| crystal | symmetry | system | functional | V/N [Å³/atom] | lab value |
|---|---|---|---|---|---|
| Zr5Tl3 intermetallic | I4/mcm | spin polarization neglected | r2SCAN meta-GGA | 23 | - |
| MnWI5 (manganese tungsten iodide) | C2221 | - | r²SCAN+U+rVV10 | 38 | - |
| Cs2CoAs2 | Amm2 | - | r²SCAN+rVV10 | 31 | - |
| Cr3Ru3SiP2 | P-62m | - | GGA-PBE | 13 | - |
| KAuS | Cmcm | - | rev-vdW-DF2 | 27 | volume = 26.89 Å³/atom (diffraction) |
| La2Pd2Pb intermetallic | P4/mbm | - | GGA-PBE | 26 | volume = 24.87 Å³/atom (diffraction) |
| Ta5Sb4 (tantalum antimonide) | I4/m | - | GGA-PBE | 21 | volume = 20.62 Å³/atom (293 K, diffraction) |
| Li3Fe5S8 (lithium iron sulfide) | P1 | - | r²SCAN+rVV10 | 19 | - |